cubic Rb₂S by WC -> theoretical band gap 2.1 eV
rhombohedral ordered Zr₀.₅Ti₀.₅O₂ (space group R-3m) by r2SCAN+rVV10 -> theoretical band gap 2.0 eV; vs experimental value: Zr0.5Ti0.5O2 (alloy, Pbcn): band gap 3.65 eV (diffuse reflectance at room temperature)
orthorhombic ordered Ta₀.₂₅Nb₀.₇₅N (space group Pmm2) by PBE0 -> theoretical band gap 0.0 eV
rhombohedral NaYF₄ (space group R-3m), +1.5% axial strain along [0001] at fixed cross-section by GW (G0W0@PBE) -> theoretical band gap 10.1 eV